| Compound | Symmetry | System | measured | Functional | Remark | Result |
|---|---|---|---|---|---|---|
| ZrSi₂ | No. 70 | - | - | DFT (r2SCAN) | - | electronic DOS in a window of about ±0.2 eV centered on the Fermi energy 0.308 states/eV per atom; directionally averaged bare plasma frequency 5.558 eV; product of resistivity and electron mean free path, averaged over directions 12.99 10⁻¹⁶ Ω m² |
| CsHgBr₃ | No. 221 | using the CsCdBr₃ cell parameters | - | PW91 | doubtful | electronic DOS in a window of about ±0.2 eV centered on the Fermi energy 0.103 states/eV per atom |
| ZnLa | No. 221 | - | - | DFT (r2SCAN) | - | electronic DOS in a window of about ±0.2 eV centered on the Fermi energy 0.992 states/eV per atom; avg. Fermi velocity vF 4.012 10⁵ m/s; Voigt–Reuss–Hill shear modulus 27.25 GPa; isotropic Young's modulus in the Voigt–Reuss–Hill (VRH) scheme 68.92 GPa; C11 71.93 GPa; C12 37.20 GPa |
| In | No. 139 | +1.5% (001) biaxial strain | unstrained In (I4/mmm): plasma energy = 10.9 eV (unrestricted Drude plus two-Lorentz fit) | AM05 | - | electronic DOS in a window of about ±0.2 eV centered on the Fermi energy 0.455 states/eV per atom; avg. Fermi velocity vF 15.16 10⁵ m/s; directionally averaged bare plasma frequency 10.64 eV; bare in-plane plasma frequency ωp,ab 10.76 eV; intraband plasma energy for polarisation parallel to the c axis 10.41 eV; product of resistivity and electron mean free path, averaged over directions 7.083 10⁻¹⁶ Ω m² |